{"formula": "V5Mo3CrSn", "sg": "Cm", "xc": "DFT (PBE)", "volume [Å³ per atom]": 14.6}
{"formula": "tetragonal Mn2CuAlSi3", "sg": "I4mm, no. 107", "xc": "r2SCAN meta-GGA", "volume [Å³ per atom]": 11.5}
{"formula": "rhombohedral Mn3V2O8 (manganese orthovanadate)", "sg": "R-3m, no. 166", "xc": "r²SCAN+U", "volume [Å³ per atom]": 11.9, "observed": "Mn3V2O8 (Cmce): volume 11.99 Å³/atom (diffraction)"}
{"formula": "cubic CsKCa2F6", "sg": "Fm-3m, no. 225", "case": "NM calculation", "xc": "r2SCAN meta-GGA", "volume [Å³ per atom]": 17.9}